At the PBE level, Sc7InN8 in No. 10 (+3% biaxial strain in the (001) plane) shows a longest distance from N to its first shell of neighbours of 2.389 Å and a strain normal to the (001) plane of -1.312 %.
At the PBE level, Cr2CoGa in No. 225 shows a lattice constant a of 5.910 Å, a density of 7.487 g/cm³ and a mean distance to the nearest neighbour of 2.559 Å.
According to r2SCAN, L12 ScGa3 in No. 221 has a lattice constant a of 4.083 Å, a density of 6.199 g/cm³ and a mean distance to the nearest neighbour of 2.887 Å. As measured, ScGa3 (Pm-3m) has a = 4.092 Å (cubic AuCu3-type, powder X-ray diffraction).
According to PBE, AgFeS2O8 in No. 12 (remark: doubtful: it includes the strain energy of another functional's geometry) has an energy of formation of -1.1 eV per atom.
At the HSE06@PBE level, AgTaS3 in R3c shows a theoretical band gap of 1.5 eV.
According to PBE, HgZnSe2 in No. 156 (-1.6% biaxial strain in the (10-10) plane) has an energy relative to the unstrained cell of 3.709 meV/atom and a mean in-plane stress, positive in tension of -1.262 GPa.
According to PBE+D3(BJ), Cd2Zn2Se2TeS in P31m has a mean electron mass of 0.09 electron masses.
According to r2SCAN, bixbyite lanthanum(III) oxide (+2.4% biaxial strain in the (111) plane, other dimensions held) has a mean distance to the nearest neighbour of 2.452 Å, a shortest distance from La to its first shell of neighbours of 2.434 Å and a longest distance from La to its first shell of neighbours of 2.527 Å.
At the LDA level, LiCaP in No. 189 (+2% biaxial strain in the (0001) plane, other dimensions held) shows a mean electron mass of 0.35 electron masses.
At the PBEsol level, MnCoS2 in No. 166 shows a lattice constant a of 3.420 Å, a lattice constant c of 15.97 Å, a density of 5.479 g/cm³, a mean distance to the nearest neighbour of 2.347 Å, a shortest distance from S to its first shell of neighbours of 2.309 Å and a longest distance from S to its first shell of neighbours of 2.459 Å.
According to r2SCAN, SrMg2As2 in No. 164 has a density of 3.799 g/cm³, a mean distance to the nearest neighbour of 2.779 Å, a lattice constant a of 4.411 Å, a lattice constant c of 7.421 Å and a mean distance from the Mg site to its 4 nearest neighbours of 2.681 Å.
At the PBEsol level, V2CO in R-3m (+2% biaxial strain in the (0001) plane, other dimensions held) shows a mean distance to the nearest neighbour of 2.064 Å, a shortest distance from C to its first shell of neighbours of 2.009 Å and a longest distance from C to its first shell of neighbours of 2.009 Å.
At the LDA level, SnAl2 in No. 180 shows a density of states within about 0.2 eV of the Fermi level of 0.496 states/eV per atom.
At the PBEsol level, NaCl-type cadmium(II) sulfide (remark: doubtful: the gap is so narrow that the bands may be crossed or inverted) shows a theoretical smallest direct gap of 1.868 eV. Experiment gives CdS (P63mc) a band gap of 2.42 eV (bulk).
According to RPBE, a nanosheet of WSSe (+2% uniaxial strain in its plane, at right angles to a shortest lattice vector) has a hole mass (harmonic mean over directions) of 0.416 m_e.
At the mBJ level, cupric tungstate in No. 2 shows a net moment of 0.2 μB per atom.